LiSiBO4 in I-4, #82
functional: HSE06
volume: 9.4 Å³/atom
expt.: volume = 9.29 Å³/atom (diffraction)

Sr2BrCl3 in Pn-3m, #224
functional: r²SCAN
volume: 29.9 Å³/atom

CsCl-type PtAl
functional: r²SCAN
volume: 14.4 Å³/atom

LaPd3Ge2 in P6/mmm, #191
functional: r²SCAN
volume: 18.7 Å³/atom

TlAuI2 in Pnnm, #58
functional: HSE06
volume: 46.0 Å³/atom

Li3P7 (trilithium heptaphosphide) in R3c, #161
functional: r²SCAN
volume: 23.5 Å³/atom

La2Fe2Co12Cu3 in R3m, #160
functional: r²SCAN
volume: 13.4 Å³/atom

Ni9Bi in C2/m, #12
functional: r²SCAN
volume: 12.8 Å³/atom

Cs2AgPdCl5 in P4/mmm, #123
functional: r²SCAN
volume: 30.0 Å³/atom

ZrMoGe in I4/mmm
functional: r²SCAN
volume: 17.7 Å³/atom

LuPt3B in Pm-3m, #221
functional: PBE
volume: 16.0 Å³/atom

NaPa(AsO4)2 in I-4m2, #119
functional: r²SCAN
volume: 13.0 Å³/atom

Cs4Te in Pm-3m, #221
functional: PBE
volume: 88.4 Å³/atom

Cd2SiS4 in P-42m, #111
functional: r²SCAN
volume: 24.0 Å³/atom

BaCaTe2 in R-3m, #166
functional: PBE
volume: 38.1 Å³/atom

BaH2 (barium hydride) in Pnma, #62
functional: PBE
volume: 18.5 Å³/atom
expt.: volume = 18.54 Å³/atom (diffraction)

LiSi2N3 in Cmc21
functional: HSE06
volume: 9.7 Å³/atom

Tl2GeBr4Cl2 in Imm2, #44
functional: rev-vdW-DF2
volume: 28.6 Å³/atom

Eu2BN2Cl in R-3m, #166
functional: r²SCAN
volume: 19.7 Å³/atom

CsSnF3 in Cmcm
functional: r2SCAN+rVV10
volume: 22.8 Å³/atom
expt.: CsSnF3 (P21/c): volume = 22.72 Å³/atom (296 K, diffraction)

Ca(OH)2 (calcium hydroxide) in Pmn2_1, #31
functional: r2SCAN+D3
volume: 10.2 Å³/atom
expt.: Ca(OH)2 (P-3m1): volume = 11.04 Å³/atom (diffraction)

Ni6SiSe4 in I4/mmm, #139
functional: r2SCAN+rVV10
volume: 16.3 Å³/atom

Gd2ONH in P3m1, #156
functional: r²SCAN
volume: 13.8 Å³/atom

Li2PdF5 in C2/c, #15
functional: r²SCAN
volume: 10.9 Å³/atom

ScW3Re2B4 in Pmmm, #47
functional: r²SCAN
volume: 11.5 Å³/atom

AgTaS3 in Pmn2_1, #31
functional: r²SCAN
volume: 18.4 Å³/atom
expt.: AgTaS3 (Cmc21): volume = 18.39 Å³/atom (diffraction)

Mo2AlSi3 in C2, #5
functional: r²SCAN
volume: 13.8 Å³/atom

RbHoSe2 in R-3m, #166
functional: r2SCAN+rVV10
volume: 29.8 Å³/atom
expt.: volume = 29.92 Å³/atom (273 K, diffraction)

MgZrF6 (magnesium hexafluorozirconate) in P4_2/mcm, #132
functional: r²SCAN
volume: 11.1 Å³/atom

SrI2 (strontium iodide) in Pnnm, #58
functional: vdW-DF3-opt2
volume: 45.5 Å³/atom
expt.: SrI2 (Pbca): volume = 41.18 Å³/atom (diffraction)

Bi2C40(CO3)3 in R3, #146
functional: r2SCAN+rVV10
volume: 9.7 Å³/atom

CaAl2O3(TeO3) in R3, #146
functional: r²SCAN
volume: 10.6 Å³/atom